C21H14O2Se (P1): calculated and measured properties

### Volume
| source | value | notes |
|---|---|---|
| lab | 10.96 Å³/atom | 293 K, diffraction |
| r²SCAN+rVV10 | 10.22 Å³/atom | calculated |